Simulation summary

When Sn2SiS2Se4 [P3m1] is calculated with DFT (LDA), the average volume per atom is 22.2 A^3/atom.
When ZrAuAl$_5$ [P4/mmm] is calculated with r2SCAN-L, the average volume per atom is 17.7 A^3/atom.
When ordered LiBa$_{0.5}$Sr$_{0.5}$Sb [P-4m2] is calculated with SCAN+rVV10, the average volume per atom is 35.6 A^3/atom.
When Sc$_2$AsTe [P6$_3$/mmc] is calculated with DFT (r2SCAN), the average volume per atom is 22.8 A^3/atom.
When Rb3K2AgBiSb [R3m] is calculated with PET-OMAD-S+D3(BJ) (machine-learned potential), the average volume per atom is 35.8 A^3/atom.
When Cs$_2$SrF$_4$ [I4/mmm] (+1% biaxial strain in the (001) plane) is calculated with PET-OMAD-S+D3(BJ) (machine-learned potential), the average volume per atom is 23.0 A^3/atom.
When Sr$_3$SnS$_4$ [Pmm2] (at 6 GPa) is calculated with DFT (r2SCAN), the average volume per atom is 24.6 A^3/atom.
When defect stannite zinc indium selenide [I-42m] is calculated with PET-MAD-S 1.6 (machine-learned potential), the average volume per atom is 27.6 A^3/atom. Measurements on ZnIn2Se4 (I-4) find a volume of 26.60 Å³/atom (diffraction).